trigonal GaAl3N4 in #156, 15 GPa
functional: DFT (r2SCAN)
remark: without LO-TO splitting
maximum zone-center phonon frequency (no LO-TO splitting): 892 1/cm

trigonal zinc selenide in #156
functional: DFT (r2SCAN)
remark: without LO-TO splitting
maximum zone-center phonon frequency (no LO-TO splitting): 247 1/cm
expt.: ZnSe (zinc blende, F-43m): highest zone-centre phonon 205 cm⁻¹ (powder, 300 K, Raman scattering)

Au3PS4 in P-43m
functional: PET-OMAD-S (machine-learned potential)
remark: without LO-TO splitting
maximum zone-center phonon frequency (no LO-TO splitting): 425 1/cm

Mg3CuZn2 in P4/mmm
functional: DFT-PBEsol
remark: without LO-TO splitting
maximum zone-center phonon frequency (no LO-TO splitting): 256 1/cm

Al2PSb in R3m, at 1 GPa
functional: DFT (r2SCAN)
remark: without LO-TO splitting
maximum zone-center phonon frequency (no LO-TO splitting): 426 1/cm

Na2TlTaSe4 in I-42m
functional: r²SCAN+D3(BJ)-ATM
remark: without LO-TO splitting
maximum zone-center phonon frequency (no LO-TO splitting): 272 1/cm

Sc2InN3 in Cmcm
functional: DFT (r2SCAN)
remark: without LO-TO splitting
maximum zone-center phonon frequency (no LO-TO splitting): 587 1/cm

tetragonal CaCuPN in #129
functional: hybrid DFT (HSE06)
remark: without LO-TO splitting
maximum zone-center phonon frequency (no LO-TO splitting): 994 1/cm

CsLi2BiBr6 in R-3, -1% biaxial strain in the (10-10) plane
functional: DFT-PBEsol
remark: without LO-TO splitting
maximum zone-center phonon frequency (no LO-TO splitting): 259 1/cm

NiB in Cmcm, +1.5% shear strain between [010] and [100]
functional: DFT (r2SCAN)
remark: without LO-TO splitting
maximum zone-center phonon frequency (no LO-TO splitting): 796 1/cm

tetragonal BaMg3La2 in #123, under uniaxial strain of -4.5% in the [110] direction, other dimensions fixed
functional: DFT-PBEsol
remark: without LO-TO splitting
maximum zone-center phonon frequency (no LO-TO splitting): 228 1/cm

monoclinic MgBiSbF8 in #8
functional: r²SCAN+D3(BJ)
remark: without LO-TO splitting
maximum zone-center phonon frequency (no LO-TO splitting): 545 1/cm